vdW-DF3-opt2 gives InAl4N2P3 (R3m) (under biaxial strain of +3% in the (10-10) plane) a mean atomic volume of 18.0 Å³/atom.

r2SCAN predicts that NiZnGa (P42/mmc) has a ΔEf of -0.28 eV atom⁻¹.

r2SCAN predicts that tetragonal hafnium(IV) oxide (pressure: 2.5 GPa) has a Hill shear modulus of 80.11 GPa, a VRH-averaged elastic modulus E of 214.1 GPa, an elastic stiffness coefficient c11 of 424.0 GPa, an elastic stiffness coefficient c12 of 260.5 GPa and an elastic stiffness coefficient c13 of 76.07 GPa. In the lab, HfO2 (P21/c) at ambient pressure shows a shear modulus of 109.2 GPa (powder, sonic resonance at room temperature) and a Young's modulus of 283.6 GPa (powder, sonic resonance at room temperature).

r2SCAN predicts that Co2FeAl (Fm-3m) (+0.75% uniaxial strain along [111]) has a lowest ω_opt(Γ) (< 0 if imaginary) of 248.0 cm-1.

r²SCAN+D3(BJ) gives ordered Sn0.75Ge0.25S0.5Se1.5 (P3m1) (+1.6% biaxial strain in (0001), no Poisson relaxation) an energy difference ΔE with respect to the unstrained lattice of 5.797 meV per atom and a mean in-plane stress (negative in compression) of 2.276 GPa.

PBEsol gives NaSrP (P4/nmm) a hole effective mass (harmonic mean over directions) of 0.174 m_0, a Hill shear modulus of 11.13 GPa, a VRH-averaged elastic modulus E of 29.25 GPa, an elastic stiffness coefficient c11 of 62.46 GPa and an elastic stiffness coefficient c12 of 1.69 GPa.

TASK predicts that zinc-blende CdSe (F-43m) (-2.4% uniaxial strain along [111], other dimensions held) has a theoretical band gap of 1.91 eV. Experiment gives unstrained CdSe (zincblende, F-43m) a band gap of 1.7 eV (300 K).

AM05 predicts that tetragonal germanium(IV) oxide (remark: without LO-TO splitting) has a highest phonon wavenumber at q = 0 (without LO–TO splitting) of 808 cm-1. As measured, it has a highest zone-centre phonon of 870 cm⁻¹ (rutile, single crystal, B2g, Raman).

r2SCAN gives FeAu2Sb (I4/mmm) (remark: not the ground state) a lowest ω_opt(Γ) (< 0 if imaginary) of -33.91 cm-1.

MACE-MPA-0 (machine-learned potential) gives Sr4ZnAu (P4/mmm) (remark: without LO-TO splitting) a highest phonon wavenumber at q = 0 (without LO–TO splitting) of 111 cm-1.

r²SCAN+SOC predicts that HfV3Al2C2 (P3m1) has an electronic DOS in a window of about ±0.2 eV centered on the Fermi energy of 0.504 states/eV per atom.

r2SCAN gives Rb2AuCl (P4/mmm) (remark: without LO-TO splitting) a highest phonon wavenumber at q = 0 (without LO–TO splitting) of 119 cm-1.

LDA predicts that B2CS (I-42d) (remark: without LO-TO splitting) has a highest phonon wavenumber at q = 0 (without LO–TO splitting) of 1035 cm-1.

LDA predicts that ordered Zn0.5Cd0.5AsP (P1) (remark: doubtful: it includes the strain energy of another functional's geometry) has a ΔE_mix vs. I212121 CdAsP and I212121 ZnAsP of -2.191 meV per atom.

HSE06 predicts that ordered Mg0.8Hg0.2O (I4/m) has a lowest ω_opt(Γ) (< 0 if imaginary) of 99.13 cm-1.

PET-MAD-S 1.6 (machine-learned potential) predicts that InGa2AlSb4 (I-4) has an elastic stiffness coefficient c44 of 33.15 GPa, a νH of 0.271, a hardness (Vickers, empirical estimate) of 3.820 GPa, a polycrystalline P-wave velocity of 3.924 km s⁻¹, an isotropic aggregate VS of 2.199 km s⁻¹ and a θD^el of 233.3 K.